Simulation summary

At the DFT (r2SCAN) level, Eu$_{3}$GaO (europium gallium oxide) (No. 140) shows a bulk modulus of 53 GPa.

According to DFT (r2SCAN), TaAlB$_{4}$ (tantalum aluminum boride) (No. 71) has a volume of 8.9 Å³ per atom.

At the DFT (r2SCAN) level, the (001) facet of intermetallic RePt$_{2}$ (No. 71) shows a work function of 5.41 eV.

At the DFT (r2SCAN) level, the (11$\bar{2}$6) facet of ScHf$_{2}$Ti$_{6}$N$_{9}$ (scandium hafnium titanium nitride) (No. 148) shows a surface energy of 1.51 J/m².

At the DFT (r2SCAN) level, LiSc$_{7}$Al(NH)(NH$_{2}$)$_{3}$F$_{20}$ (No. 1) shows a volume of 11.5 Å³ per atom.

According to the study of a defect (r2SCAN, against HSE06's band edges), interstitial H in AgCuBeSiTe4 (I-4) has a defect's formation energy in mid-gap, under the growth that favours it of 1.61 eV.

At the DFT (r2SCAN) level, CaLaCo$_{2}$N$_{2}$ (calcium lanthanum cobalt nitride) (No. 115) shows a net magnetic moment of 0.00 μB per atom.

According to r2SCAN+U, neutral V(O) in NiAlBO4 (Pnma) has a change of the net moment by a vacancy of 0.00 μB.

According to DFT (r2SCAN), AgTi$_{8}$P$_{4}$S$_{8}$ (No. 166) has a net magnetic moment of 0.00 μB per atom.

At the hybrid DFT (HSE06) level, CdSb2O6 (Pnma) shows a theoretical least direct gap of 3.14 eV and a theoretical band gap with spin-orbit coupling of 3.07 eV. In the lab, CdSb2O6 (P-31m) shows an optical gap of 3.48 eV (at an unstated temperature, from a diffuse-reflectance Tauc plot, on a powder).

At the DFT (r2SCAN) level, La$_{2}$ThTe$_{5}$ (lanthanum thorium telluride) (No. 62) shows a formation energy of -1.74 eV per atom.

At the DFT (r2SCAN) level, intermetallic Hf$_{3}$CoPt$_{2}$Sn$_{3}$ (No. 44) shows a formation energy of -0.84 eV per atom.

According to DFT (PBEsol), Sr8Pd (Fm-3m) has a shear modulus of 9 GPa and a Young's modulus of 22 GPa.

According to DFT (r2SCAN), OsRh$_{31}$Ge$_{16}$ (osmium rhodium germanide) (No. 6) has a volume of 13.9 Å³ per atom.

According to r2SCAN+U, Cu2CoSiO4 (Pmn21) has a formation energy of -1.56 eV per atom.

According to r2SCAN+rVV10, CaMgBiI (calcium magnesium bismuth iodide) (No. 164) has a bulk modulus of 23 GPa.

At the DFT (r2SCAN) level, AgCr$_{2}$F$_{7}$ (silver chromium fluoride) (No. 2) shows a shear modulus of 28 GPa and a Young's modulus of 75 GPa.

According to r2SCAN+U, schafarzikite-type MnSb$_{2}$O$_{4}$ has a shear modulus of 17 GPa and a Young's modulus of 46 GPa.

At the r2SCAN+rVV10 level, Rb$_{6}$Sn$_{2}$O$_{3}$Br$_{4}$ (No. 164) shows a formation energy of -1.80 eV per atom.

According to DFT (r2SCAN), ordered Cs$_{0.5}$Rb$_{0.5}$LaThTiO$_{6}$ (No. 51) has a mean surface energy of the equilibrium shape of 0.19 J/m², a share of the equilibrium shape on its main form of face of 82 %, a flatness of the equilibrium shape of 10.28, an elongation of the equilibrium shape of 1 and a sphericity of the equilibrium shape of 0.44.

According to DFT (r2SCAN), the (110) surface of Ir2HfIn (I4/mmm) has a work function of 4.12 eV.

According to r2SCAN+U, LiMoO2 (Cmc21) has a formation energy of -2.04 eV per atom.

At the DFT (r2SCAN) level, the (116) facet of intermetallic YHf$_{2}$Re$_{6}$ (No. 141) shows a work function of 4.03 eV.

According to r2SCAN+rVV10, Ti(CN2)2 (Pbcn) has a bulk modulus of 58 GPa.